Computed values

| Crystal | Space group | System | measured | Functional | Calculated energy gap [eV] |
|---|---|---|---|---|---|
| cubic perovskite CaCsF$_3$ | Pm-3m, No. 221 | - | - | PBE0@PBE | 10.2 |
| FeLuLa$_2$O$_6$ | P4/mmm, No. 123 | pressurized to 5 GPa | - | DFT-PBEsol | 0.0 |
| VSiC$_2$ | P3m1, No. 156 | +1.6% (0001) biaxial strain, out-of-plane dimension fixed | - | DFT-PBEsol | 0.0 |
| 4H-SnS$_2$ | - | - | band gap = 2.22 eV (4-layer polytype, optical absorption) | PBE+D3 | 0.9 |
| Si$_3$H | P-3m1, No. 164 | - | - | GW (G0W0 from PBEsol) | 1.5 |
| Pb$_3$Si$_5$ | P3m1, No. 156 | sheared by +4.5% between the [11-20] and [1-100] axes | - | SCAN | 0.0 |
| ordered Ge$_{2.5}$Si$_{0.5}$N$_4$ | F-43m, No. 216 | +3% (111) biaxial strain, out-of-plane dimension fixed | - | HSE06@PBE | 2.5 |
| NiTi$_2$HfSi$_4$ | Pm, No. 6 | pressurized to 20 GPa | - | DFT-PBEsol | 0.0 |
| Al$_{10}$W$_3$NbTi$_2$ | P4mm, No. 99 | biaxially strained by +1.5% in the (110) plane | - | DFT-PBE | 0.0 |
| MoZrN$_2$ | P-6m2, No. 187 | biaxially strained by +1% in the (0001) plane | - | DFT-PBEsol | 0.0 |
| rocksalt ZnO | Fm-3m, No. 225 | +2% (111) biaxial strain, out-of-plane dimension fixed | unstrained ZnO (P63mc): band gap = 3.35 eV (300 K) | PBE0@PBE | 2.9 |
| ordered Hf$_{0.25}$Zr$_{0.75}$O$_2$ | P-4m2, No. 115 | biaxially strained by +3% in the (001) plane | - | PBE0@PBE | 6.3 |
| Ga$_3$Hf$_5$ | P6$_3$/mcm, No. 193 | biaxially strained by -1.2% in the (0001) plane | - | DFT-PBE | 0.0 |
| PtSnSe$_4$ | P2/m, No. 10 | biaxially strained by +1% in the (100) plane | - | r2SCAN+rVV10 | 0.4 |
| GeO2 | Pna21 | - | GeO2 (rutile, P42/mnm): band gap = 4.68 eV | DFT-PBE | 3.4 |
| NbLiO$_2$ | P6$_3$/mmc, No. 194 | +2% (11-20) biaxial strain, out-of-plane dimension fixed | - | HSE06@PBE | 2.2 |
| SnSi$_2$O$_6$ | C222, No. 21 | - | - | PBE+D3 | 3.3 |
| hexagonal BN | - | - | band gap = 6.0 eV (hexagonal) | DFT (LDA) | 3.4 |
| AlIn$_2$P$_2$As | P3m1, No. 156 | +3% (0001) biaxial strain, out-of-plane dimension fixed | - | GW (G0W0 from PBE) | 0.9 |
| WSSe | - | sheet, +3% uniaxial strain in its plane, at right angles to a shortest lattice vector | - | PBE0@PBE | 2.7 |
| Ti$_3$Cu$_2$TeP$_6$O$_{24}$ | R3, No. 146 | +3% (0001) biaxial strain, out-of-plane dimension fixed | - | PBE0+D3(BJ) | 3.1 |
| GaS | - | sheet | - | HSE06@PBE | 3.2 |
| Mg$_2$GeZnO$_4$ | P4mm, No. 99 | - | - | HSE06@PBE | 1.4 |
| GaBN$_2$ | P-4m2, No. 115 | - | - | GW (G0W0 from LDA) | 4.6 |
| orthorhombic ZnSiN2 | Pna21 | - | - | revPBE+D3(BJ) | 3.7 |
| TaNb2N3 | P21/m | - | - | DFT-PBE | 0.0 |
| AlInAsSb | Pm, No. 6 | +2.25% uniaxial deformation along [100], cell otherwise fixed | - | DFT-PBEsol | 0.0 |
| SnTi$_2$O$_6$ | C2, No. 5 | at the lattice parameters of SnGe$_2$O$_6$ | - | rSCAN | 4.1 |
| scheelite-type CaMoO4 | I41/a | -1.5% biaxial strain in the (001) plane | unstrained CaMoO4 (tetragonal scheelite, I41/a): band gap = 4.5 eV (single crystal, optical absorption) | DFT-PBE | 3.3 |
| Pb2ZrTiO6 | Amm2 | - | - | r2SCAN0 | 4.3 |
| PbSe$_2$O$_5$ | P2$_1$/c, No. 14 | under uniaxial strain of -1.5% in the [010] direction | - | r2SCAN+rVV10 | 3.6 |
| Ag$_4$NbTaSc$_2$ | Pmm2, No. 25 | - | - | DFT (LDA) | 0.0 |